With r2SCAN+U+rVV10, we obtain for K₂PbCrCl₆ (P1̄) a volume of 27.8 Å³ per atom.
Calculations on Ag₃NpS₄ (P2/c) with DFT-r2SCAN yield a volume of 20.3 Å³ per atom.
Calculations on Ba₂CaZn₆ (P6/mmm) with DFT-r2SCAN yield a volume of 26.3 Å³ per atom.
With DFT-r2SCAN, we obtain for Ni2Pd6Cu3 (P-1) a volume of 13.4 Å³ per atom.
With r2SCAN+U, we obtain for Fr2CuCr4O14·2H2O (P-1) a volume of 15.1 Å³ per atom.
Calculations on LiZnPO₄·H₂O (Pna2₁) with DFT-r2SCAN yield a volume of 10.7 Å³ per atom. Experimentally, LiZnPH2O5 (Pca21) has a volume of 10.40 Å³/atom (293 K, diffraction).
With DFT-r2SCAN, we obtain for W₂Mo₃Si₃ (Ibam) a volume of 14.2 Å³ per atom.
With DFT-r2SCAN, we obtain for Sc₃Pd₄In (P4/mmm) a volume of 17.7 Å³ per atom.
With r2SCAN+rVV10, we obtain for Y₄InSe₃ (I4/mmm) a volume of 25.2 Å³ per atom.
Calculations on AgBS₂O₈ (P4/ncc) with DFT-r2SCAN yield a volume of 11.5 Å³ per atom.
With DFT-r2SCAN, we obtain for AlRuF₆ (R3̄) a volume of 11.4 Å³ per atom.
Calculations on NaLi2NpI6 (R3) with r2SCAN+rVV10 yield a volume of 35.4 Å³ per atom.
With DFT-r2SCAN, we obtain for Cu7Zn2Ga2 (Imm2) a volume of 12.8 Å³ per atom.
With r2SCAN+rVV10, we obtain for Rb2GeOSe2 (C2/m) a volume of 29.9 Å³ per atom.
Calculations on YPdPtIn (P3̄m1) with DFT-r2SCAN yield a volume of 20.2 Å³ per atom.
With DFT-r2SCAN, we obtain for Sc3Pd12Zn (P4/mmm) a volume of 15.4 Å³ per atom.
Calculations on Y₃Ag₄Ga₄ (Immm) with DFT-r2SCAN yield a volume of 20.3 Å³ per atom.
Calculations on β-BeCl₂ with DFT-r2SCAN yield a volume of 22.1 Å³ per atom. When BeCl2 (I41/acd) is measured, the volume is 21.09 Å³/atom (diffraction).
With DFT-r2SCAN, we obtain for La₈NiRh₅ (I4̄) a volume of 25.8 Å³ per atom.
With DFT-r2SCAN, we obtain for BaAgAu₂Si (P4/mmm) a volume of 24.4 Å³ per atom.
Calculations on MgRh₄Sn₂ (R3̄m) with DFT-r2SCAN yield a volume of 16.7 Å³ per atom.
With r2SCAN+U, we obtain for Tl₂NiCo₃F₁₂ (C2/m) a volume of 15.1 Å³ per atom.
With DFT-r2SCAN, we obtain for TbBi₂O₄I (P4/mmm) a volume of 18.6 Å³ per atom. As measured, it has a volume of 18.33 Å³/atom (diffraction).
Calculations on YV₂Co₂ (I4/mmm) with DFT-r2SCAN yield a volume of 15.4 Å³ per atom.